Computed values

With PBEsol, we obtain for La₄N₃ [I4/mmm, #139] a phonon-limited resistivity at 300 K of 38.9 μΩ cm.

With r2SCAN, we obtain for Sc₂ZrN₃ [P-3m1, #164] a volume of 11.6 Å³/atom.

Calculations on RuCu [P4/mmm, #123] with PBEsol (remark: without LO-TO splitting) yield a top optical phonon of 261 cm-1.

With BLYP, we obtain for PdNi₂Sn₄ [R-3m, #166] (remark: doubtful: it includes the strain energy of another functional's geometry) an energy of formation of -0.01 eV/atom.

With PBEsol, we obtain for CaSnTe₂ [P4/mmm, #123] a volume of 31.3 Å³/atom.

Calculations on La₂MgZnN [P4/mmm, #123] (at 4.5 GPa) with HSE06 yield a calculated band gap of 0.00 eV.

With HSE06, we obtain for CdZn₃Se₄ [R3m, #160] a calculated smallest direct gap of 1.889 eV. Experiment gives CdZn3Se4 (alloy, F-43m) a band gap of 2.46 eV (film, 15 K, photoluminescence).

Calculations on weberite-type La₃TaO₇ [Cmcm, #63] (-3% uniaxial strain along [010]) with r2SCAN yield a lattice constant a of 11.32 Å, a lattice constant b of 7.352 Å, a lattice constant c of 7.785 Å, a density of 7.278 g/cm³, a mean distance to the nearest neighbour of 2.149 Å and a shortest distance from Ta to its first shell of neighbours of 1.986 Å.

With vdW-DF3-opt1, we obtain for HfZrSnS6 [Cm] a calculated smallest direct gap of 1.113 eV.

With SevenNet-l3i5+D3(BJ) (machine-learned potential), we obtain for CsRbHgO₂ [I4mm, #107] an elastic constant C44 of 7.74 GPa, a Poisson's ratio (Hill average) of 0.318, a longitudinal speed of sound in a polycrystal of 2.586 km/s, a transverse speed of sound in a polycrystal of 1.335 km/s and an elastic Debye temperature of 148.8 K.

With PBEsol, we obtain for vacancy-ordered double perovskite Rb2SnCl6 [Fm-3m] (+2% uniaxial strain along [001]) a mean electronic relative permittivity of 2.941 and a long-wavelength refractive index (mean over directions) of 1.715. Experimentally, unstrained Rb2SnCl6 (Fm-3m) has a refractive index of 1.665 (powder, at 589 nm, grain immersion in white light).

With r2SCAN+D3(BJ), we obtain for Ta₄AuC₂S [P-6m2, #187] an energy of formation of -0.72 eV/atom.

With GFN1-xTB (tight binding), we obtain for In₃GaPAs₃ [R3m, #160] a volume of 26.2 Å³/atom.

Calculations on LaBiO₄ [C2/c, #15] with TM (remark: doubtful) yield a hole mass (harmonic mean over directions) of 2.259 m_e.

With PBEsol, we obtain for SnHg₃S₄ [P-43m, #215] a Poisson's ratio (Hill average) of 0.475.

With r2SCAN, we obtain for Zr₂AlB₆ [R-3m, #166] a volume of 9.8 Å³/atom.

With r2SCAN, we obtain for Cu2AgZn [P4/mmm] (on the lattice of Pd2AgZn) a calculated band gap of 0.00 eV.

With SCAN, we obtain for RbVN₂ [Fd-3m, #227] a mean electron mass of 0.25 m_e.

With r2SCAN, we obtain for w-BN a lowest optical phonon at the zone centre (negative if imaginary) of 487.3 cm⁻¹.

Calculations on ZnAsSe₂S [P-1, #2] (on the lattice of ZnPSe2S) with r2SCAN+D3(BJ) yield a lowest optical phonon at the zone centre (negative if imaginary) of 48.42 cm⁻¹.

With HSE06, we obtain for Sb₂O₃ [Fdd2, #43] a calculated smallest direct gap of 4.374 eV. As measured, Sb2O3 (Pccn) has a band gap of 3.32 eV (powder, UV-Vis diffuse reflectance).

With PBEsol, we obtain for Hg2GeTe4 [I-4] (+1.12% shear strain between [001] and [100]) (remark: without LO-TO splitting) a top optical phonon of 226 cm-1.

Calculations on CaPd₂As₃P [Imm2, #44] with PET-MAD-S 1.6 (machine-learned potential) yield a bulk modulus of 75 GPa.

With SCAN+rVV10, we obtain for In₂S [Cmcm, #63] (-4.5% biaxial strain in the (001) plane) a density of states within about 0.2 eV of the Fermi level of 0.206 states/eV per atom, an energy relative to the unstrained cell of 52.21 meV/atom and a mean in-plane stress, positive in tension of -8.079 GPa.